Computed values

SCAN run on orthorhombic InI in Cmcm, No. 63 finished: E_f = -0.51 eV/atom [measured: formation enthalpy -116.3 kJ/mol (298 K)]
BLYP run on chalcopyrite AgGaSe2 finished: E_f = -0.49 eV/atom [measured: formation enthalpy -239.4 kJ/mol (298 K, EMF)]
rev-vdW-DF2 run on orthorhombic YNiSi3 in Cmmm, No. 65 finished: E_f = -0.71 eV/atom
LAK run on rocksalt RbF finished: E_f = -2.97 eV/atom [measured: formation enthalpy -558 kJ/mol (298 K, thermochemical tables)]
rev-vdW-DF2 run on monoclinic Cu2GeS3 finished: E_f = -0.37 eV/atom [measured: formation enthalpy -213.7 kJ/mol (298 K, EMF)]
BEEF-vdW, with its ensemble's spread run on CaF2-type CoSi2 finished: E_f = -0.39 eV/atom [measured: formation enthalpy -24.6 kcal/mol, or -0.356 eV/atom (298 K)]
MACE-MPA-0 (a learned potential that was trained on PBE), at its own relaxed structure and not DFT's run on α-alane (AlH3) finished: E_f = 0.00 eV/atom [measured: formation enthalpy -2.7 kcal/mol (298 K)]
r2SCAN0 run on tetragonal AuI in P42/ncm, No. 138 finished: E_f = -0.18 eV/atom [measured: formation enthalpy 0.8 kJ/mol, or 0.0041 eV/atom (298 K)]